Compound & Space group & Case & Functional & Remark & Result & observed \\
\hline
W8Sb3As3Se16 & P3 & - & r²SCAN+D4 & - & average volume per atom 23.6 Å3/atom & - \\
titanium rhenium aluminum carbide Ti$_{2}$Re$_{2}$AlC$_{3}$ & P6$_{3}$/mmc, #194 & - & r2SCAN meta-GGA & - & average volume per atom 11.3 Å3/atom & - \\
copper zinc indium oxide CuZn$_{2}$InO$_{4}$ & P$\bar{3}$m1, #164 & - & r2SCAN meta-GGA & - & average volume per atom 12.7 Å3/atom & - \\
PbF3 & Pmn21 & - & HSE06+D3 & - & average volume per atom 14.2 Å3/atom & - \\
Ir12Zn12B & Cm & - & r2SCAN meta-GGA & - & mass density 15.04 g cm⁻³; energy relative to competing phases 68 meV per atom; cohesive energy E$_{c}$ 4.54 eV per atom; DOS at the Fermi level 0.37 per eV per atom & - \\
FrTaTeO$_{6}$ & Imma, #74 & - & r²SCANh & - & calculated energy band gap 4.00 eV & - \\
Zr-Ir-Au compound Zr$_{5}$Ir$_{3}$Au$_{7}$ & Cm, #8 & (001) slab & r2SCAN meta-GGA & - & surface energy per unit area 1.34 J/m2 & - \\
barium cerium oxide BaCe$_{2}$O$_{4}$ & Pnma, #62 & - & r2SCAN meta-GGA & - & formation energy per atom -3.43 eV per atom & - \\
MoTe2 & P63/mmc & - & HSE06+D3 & - & calculated energy band gap 0.88 eV & band gap 1.0 eV (indirect, bulk) \\
Sr3Cu3Mn2O4Se3 & Pm & - & r2SCAN meta-GGA & - & net magnetization 0.01 μB/atom & - \\
Bi6Sc5IrTe6O36 & P321 & - & r2SCAN meta-GGA & - & mass density 6.89 g cm⁻³; energy relative to competing phases 22 meV per atom; cohesive energy E$_{c}$ 4.71 eV per atom & - \\
rubidium hafnium oxide Rb$_{4}$Hf$_{5}$O$_{12}$ & R$\bar{3}$, #148 & - & r²SCAN+rVV10 & - & mass density 7.06 g cm⁻³; cohesive energy E$_{c}$ 6.58 eV per atom & - \\
Cs$_{2}$KNa$_{4}$SbTe$_{2}$ & I4/mmm, #139 & - & HSE06+D3 & - & net magnetization 0.00 μB/atom & - \\
Cu3VO4 & R3c & - & r²SCAN+U & - & calculated smallest direct gap 1.38 eV & Cu3VO4 (I-42m): optical gap 1.17 eV (roughly, at an unstated temperature, by diffuse reflectance, on a powder) \\
SrSeO$_{3}$ & P2$_{1}$/m, #11 & - & G0W0@r²SCAN & - & calculated G0W0 band gap 6.36 eV & - \\
sodium barium strontium telluride Na$_{6}$Ba$_{2}$SrTe$_{6}$ & P$\bar{3}$m1, #164 & - & r²SCAN+rVV10 & - & bulk modulus K 27 GPa & - \\
Co-Ir-Pt compound Co$_{15}$IrPt$_{56}$ & C2/m, #12 & - & r2SCAN meta-GGA & - & mass density 18.94 g cm⁻³; energy relative to competing phases 6 meV per atom; cohesive energy E$_{c}$ 5.61 eV per atom; DOS at the Fermi level 0.88 per eV per atom & - \\
barium lead sulfide BaPbS$_{4}$ & C2, #5 & - & r2SCAN meta-GGA & - & rigidity modulus 14 GPa; elastic modulus 38 GPa & - \\
BeZnPo$_{2}$ & I$\bar{4}$2d, #122 & - & r2SCAN meta-GGA & - & ε$_{elec}$ from r2SCAN 9.71 & - \\
niobium tungsten oxide Nb$_{4}$WO$_{13}$ & P1, #1 & - & r2SCAN meta-GGA & - & formation energy per atom -2.73 eV per atom & - \\
magnesium boride MgB$_{4}$ & Pnma, #62 & - & r2SCAN meta-GGA & - & formation energy per atom -0.18 eV per atom & formation enthalpy -105.1 kJ/mol, or -0.2179 eV/atom (298 K) \\
4H(b)-TaSe$_{2}$ & - & - & r²SCAN+D4 & - & mass density 8.37 g cm⁻³; energy relative to competing phases 14 meV per atom; DOS at the Fermi level 0.45 per eV per atom & TaSe2 (α): density 8.6 g/cm³ \\
platinum aluminum silicide PtAlSi & Cmce, #64 & (111) slab & r2SCAN meta-GGA & - & surface energy per unit area 1.39 J/m2 & - \\
Ta$_{4}$AsSe$_{8}$ & R3m, #160 & spin-unpolarized & r²SCAN+D4 & - & formation energy per atom -0.72 eV per atom & - \\
copper beryllium germanide Cu$_{29}$Be$_{3}$Ge$_{4}$ & Cm, #8 & (001) slab & r2SCAN meta-GGA & - & Cl adsorption energy (r2SCAN) -1.35 eV; *OH adsorption energy ΔE from r2SCAN -1.94 eV; r²SCAN adsorption energy difference ΔE_Cl − ΔE_OH 0.58 eV & - \\
ScPt5Ga2 & P4/mmm & - & r2SCAN meta-GGA & - & rigidity modulus 59 GPa; elastic modulus 163 GPa & - \\
CuMg2AlSe4 & I-42m & - & PBEsol, with faces that a learned potential relaxed and DFT didn't & - & nanoparticle formation energy ΔE$_{f}$ at a size of 5 nm, using slab models relaxed only with a machine-learned interatomic potential -0.768 eV per atom & - \\
MgAl2SiP4 & I-42m & (102) surface & r2SCAN meta-GGA & - & ionisation energy 5.77 eV & - \\
Y-Sc-Ni compound Y$_{2}$ScNi & Pnma, #62 & (010) slab & RPBE & on (010), C next to Y, H to Sc and Y & RPBE energy of CH$_{4}$ fragments coadsorbed on neighboring sites -0.90 eV & - \\
AgScS2 & Pnma & carriers: holes & HSE06 with spin-orbit coupling where it matters, averaged at 300 K, over all directions & - & average hole effective mass (HSE06) 0.81 m₀ & - \\
strontium lead copper sulfide Sr$_{2}$Pb$_{5}$Cu$_{2}$S$_{8}$ & Cccm, #66 & - & r2SCAN meta-GGA & - & donor level depth E$_{C}$ − E$_{D}$ (hydrogenic model) 0.3 meV; orbit radius of a donor electron in the hydrogenic model 204.3 Å; static permittivity ε$_{s}$ in the screened Coulomb potential of a point charge 133.5 & - \\
lithium titanium oxide LiTiO$_{2}$ & Fd$\bar{3}$m, #227 & - & r2SCAN meta-GGA & - & formation energy per atom -2.83 eV per atom & - \\